First-principles data

compound & symmetry & case & functional & computed lowest direct bandgap [eV] & lab value \\
\hline
ordered Mg$_{0.75}$Zn$_{0.25}$O & Pm$\bar{3}$m, cubic & under biaxial strain of +1.6% in the (001) plane & HSE06@PBE & 4.663 & - \\
Ge2ZrSnO6 & R3m & - & PBE0@PBE & 4.811 & - \\
Sr$_2$ZrTiO$_6$ & P4mm, tetragonal & - & LDA & 2.236 & - \\
LuAl3O6 & R3 & +2.25% biaxial strain in the (11-20) plane, other dimensions held & GGA-PBE & 4.593 & - \\
NbNO & I4$_1$md, tetragonal & - & GW (G₀W₀@PBEsol) & 2.275 & NbNO (P21/c): band gap = 2.1 eV (film) \\
lonsdaleite Si & - & under biaxial strain of -1% in the (10$\bar{1}$0) plane & LAK & 1.628 & Si (Fd-3m): smallest direct gap = 3.35 eV (298 K, unstrained, E0' transition at zone centre) \\
ceria (CeO$_2$) & Fm$\bar{3}$m, cubic & - & HSE03 & 3.547 & smallest direct gap = 3.37 eV (fluorite, powder, diffuse reflectance) \\
Ba$_2$ZrTiO$_6$ & P4/mmm, tetragonal & under biaxial strain of -2.4% in the (110) plane & GLLB-SC & 4.516 & - \\
scheelite SrWO$_4$ & - & +2.4% [001] uniaxial strain & GGA-PBEsol & 4.370 & - \\
ordered Mg$_{0.75}$Cd$_{0.25}$S & P$\bar{4}$3m, cubic & - & HSE06@PBE & 3.592 & - \\
ZrGeSi$_2$O$_8$ & Imm2, orthorhombic & - & HSE06@PBE & 4.555 & - \\
PbMg$_5$S$_3$Se$_3$ & Cm, monoclinic & at 8 gigapascals & WC & 1.939 & - \\
CdZnP2S6 & C2 & -2% biaxial strain in the (001) plane & PBE+D3(BJ) & 2.592 & - \\
PbBi2Se4 & - & sheet & PBE+SOC & 0.759 & - \\
ZrTi3O8 & C222 & +1% uniaxial strain along [010] & GFN1-xTB (tight binding) & 1.737 & - \\
Cs$_2$ZnBr$_4$ & Pnma, orthorhombic & under uniaxial strain of +1.5% in the [010] direction, other dimensions fixed & GGA-PBE & 3.828 & - \\